Experimentally, MgGeO3 (C2/c) has a volume of 10.88 Å³/atom (293 K, diffraction). DFT (r2SCAN) predicts that magnesium metagermanate (MgGeO<sub>3</sub>) [R3] has an atomic volume of 9.5 Å^3/atom.
DFT (PBEsol) gives MgLa<sub>3</sub>Mn [Pm-3m] an atomic volume of 28.7 Å^3/atom.
DFT (PBEsol) predicts that LiAlHf<sub>2</sub>O<sub>6</sub> [Pmm2] has an atomic volume of 12.5 Å^3/atom.
DFT (PBEsol) predicts that Mg<sub>6</sub>RhPt<sub>5</sub> [Cmmm] (uniaxial strain ε = -3% along [010]) has an atomic volume of 15.1 Å^3/atom.